First-principles data

crystal  symmetry  case  method  remark  result  experimental value
Al<sub>4</sub>GaNAs<sub>4</sub>  I-4  -  r2SCANh  -  calculated E<sub>g</sub> (direct) 2.183 eV  -
AgHg<sub>2</sub>GaS<sub>4</sub>  I-42m  (001) plane strained biaxially by +1%  DFT-HSE06  -  calculated E<sub>g</sub> (direct) 1.169 eV; elastic strain energy 0.800 meV/atom; mean in-plane stress σ<sub>∥</sub> (positive = tensile) 0.534 GPa  -
Al<sub>5</sub>As<sub>3</sub>P<sub>2</sub>  R3m  -  PBE0  -  calculated E<sub>g</sub> (direct) 3.709 eV  -
zinc-blende cadmium sulphide  -  -  DFT-HSE06  -  calculated E<sub>g</sub> (direct) 1.898 eV  band gap 2.42 eV (sphalerite, 298 K)
Sc4GeO8  C2/m  -  DFT-PBEsol  -  calculated E<sub>g</sub> (direct) 3.597 eV  -
Sc<sub>4</sub>YAlN<sub>6</sub>  Amm2  -  DFT-HSE06  -  calculated E<sub>g</sub> (direct) 1.351 eV  -
CdTiTeO6  P312  -  DFT-PBEsol  -  calculated E<sub>g</sub> (direct) 2.350 eV  -
Ga<sub>4</sub>AlP<sub>5</sub>  Imm2  at the lattice parameters of Ga<sub>4</sub>AlAs<sub>5</sub>  DFT-r2SCAN  -  calculated E<sub>g</sub> (direct) 1.618 eV  -
CaF2  Fm-3m  +2% biaxial strain in the (110) plane  N12  -  calculated E<sub>g</sub> (direct) 7.993 eV  unstrained CaF2 (Fm-3m): smallest direct gap 12.1 eV (far-UV reflectance)
RbAgZnO<sub>2</sub>  I4mm  at the lattice parameters of RbKZnO<sub>2</sub>  GW (G0W0@HSE06)  -  calculated E<sub>g</sub> (direct) 2.090 eV  -
BSe (boron monoselenide)  R-3m  (0001) biaxial strain, ε<sub>∥</sub> = +1.6%, ε<sub>⊥</sub> = 0  mBEEF  doubtful: a control may not isolate what it is meant to, or may not be quite as described  calculated E<sub>g</sub> (direct) 3.208 eV  -
Ba<sub>2</sub>SrPbSe<sub>4</sub>  P2/m  (001) plane strained biaxially by +1.5%  LDA (VWN)  -  calculated E<sub>g</sub> (direct) 2.117 eV  -
AlBN<sub>2</sub>  Pmn2<sub>1</sub>  16 GPa  DD-RSH-CAM  -  calculated E<sub>g</sub> (direct) 7.017 eV  -
GeSi<sub>4</sub>C<sub>5</sub>  I-4m2  at the lattice parameters of SnSi<sub>4</sub>C<sub>5</sub>  r2SCAN0  -  calculated E<sub>g</sub> (direct) 3.426 eV  -
Cs<sub>3</sub>RbAu<sub>2</sub>AsP  Pm  -  DFT-HSE06  -  calculated E<sub>g</sub> (direct) 1.495 eV  -
alpha-zinc diphosphide  P4<sub>3</sub>2<sub>1</sub>2  (001) biaxial strain, ε<sub>∥</sub> = +3%, ε<sub>⊥</sub> = 0  DFT-r2SCAN  -  calculated E<sub>g</sub> (direct) 1.620 eV  unstrained ZnP2 (P43212): smallest direct gap 2.46 eV (at an unstated temperature)
MgZn<sub>2</sub>O<sub>3</sub>  P-3m1  -  DD-r2SCANH  -  calculated E<sub>g</sub> (direct) 4.664 eV  MgZn2O3 (alloy, P63mc): band gap 3.99 eV (film, optical transmission)
In<sub>2</sub>Al<sub>5</sub>As<sub>5</sub>P<sub>2</sub>  R3m  -  DFT-HSE06  -  calculated E<sub>g</sub> (direct) 1.858 eV  -
Li<sub>2</sub>LaGaO<sub>4</sub>  I-42m  at the lattice parameters of Li<sub>2</sub>LaAlO<sub>4</sub>  DFT-r2SCAN  -  calculated E<sub>g</sub> (direct) 5.101 eV  -
chalcopyrite copper indium sulfide  -  4.5 GPa  PBEsol0  -  calculated E<sub>g</sub> (direct) 1.922 eV  CuInS2 (chalcopyrite, I-42d) at ambient pressure: band gap 1.54 eV
NiAs-type magnesia  P6<sub>3</sub>/mmc  -  r2SCAN0  -  calculated E<sub>g</sub> (direct) 7.556 eV  MgO (magnesia, Fm-3m): band gap 7.8 eV
LiHgBr<sub>3</sub>  C2/m  (001) plane strained biaxially by -1%  r2SCAN+rVV10  -  calculated E<sub>g</sub> (direct) 2.276 eV  -
BaSbO3  R3  on the lattice of BaBiO3  DFT-HSE06  -  calculated E<sub>g</sub> (direct) 3.462 eV  unstrained BaSbO3 (breathing-distorted cubic perovskite, Fm-3m): smallest direct gap 2.54 eV (powder, 300 K, diffuse reflectance spectroscopy)
InPS3Se  P1  -1.5% uniaxial strain along [001]  evGW@r2SCAN  -  calculated E<sub>g</sub> (direct) 4.026 eV  -